DFT results

formula, symmetry, case, method, remark, result, experiment
NaLiBi₂O₆, R3, -, LDA, -, average volume per atom 12.4 A^3/atom, -
WS₂, P6₃/mmc, biaxially strained by +2.4% in the (0001) plane, PBE+D3(BJ), -, unit cell dimension a 3.229 Å; c 12.03 Å; crystallographic density Dx 7.581 g/cm^3; average nearest-neighbor distance 2.424 Å; shortest bond length from W to its first coordination sphere 2.424 Å; d_max from W to its first coordination shell 2.424 Å, "unstrained WS2 (hexagonal, P63/mmc): density 7.5 g/cm³ (298 K); unstrained WS2 (tungstenite, P63/mmc): a = 3.18 Å"
Pb₆S₅Se, C2/m, pressure: 8 GPa, PBEsol, -, d_max from Se to its first coordination shell 2.919 Å; relative change in volume ΔV/V0 -10.18 %, -
PbSrHf₂O₆, P4/mmm, constrained to the BaSrHf₂O₆ lattice, AM05, -, computed bandgap energy 3.31 eV, -
CuBiO2, R-3m, -, LDA, without LO-TO splitting, top zone-centre optical mode 382 cm-1, -
HfZrSn₂O₈, P4̄m2, -, PBEsol, without LO-TO splitting, top zone-centre optical mode 706 cm-1, -
CuIn₂, Amm2, pressure: 1.5 GPa, PBEsol, doubtful, average DOS within approximately ±0.2 eV of the Fermi level 0.355 states/eV per atom, -
Lu, P6₃/mmc, -, PBE, -, average DOS within approximately ±0.2 eV of the Fermi level 1.734 states/eV per atom; average band velocity magnitude at EF 2.902 10⁵ m/s, -
WMo₃S₈, P6̄m2, -, LDA, -, me* 0.58 m₀, -
Ti₃PtSi₄, Pm, -, MACE-MPA-0 (machine-learned potential), -, average volume per atom 14.6 A^3/atom, -
MgCdZn₂O₄, Pmm2, biaxially strained by -1% in the (100) plane, HSE06@PBE, -, computed minimum direct band gap 2.455 eV, -
BaSrZrTiO6, Pmm2, -0.75% uniaxial strain along [001], HSE06, -, computed minimum direct band gap 3.995 eV, -
IrAuRuAl, Pmmm, at 9 GPa, PBE, -, average DOS within approximately ±0.2 eV of the Fermi level 0.768 states/eV per atom; average band velocity magnitude at EF 4.146 10⁵ m/s, -
Sn₂PbSi, Pmm2, biaxially strained by -0.75% in the (001) plane, LAK, doubtful, average DOS within approximately ±0.2 eV of the Fermi level 0.083 states/eV per atom, -
HgTe, P3221, +2% biaxial strain in the (0001) plane, PET-OMat-S+D3(BJ) (machine-learned potential), without LO-TO splitting, top zone-centre optical mode 168 cm-1, "HgTe (zinc blende, F-43m): highest zone-centre phonon 116 cm⁻¹ (film, 1.5 K, resonant Raman scattering)"
HfZr₃S₈, C2/c, -, MACE-MPA-0+D3(BJ) (machine-learned potential), without LO-TO splitting, top zone-centre optical mode 366 cm-1, -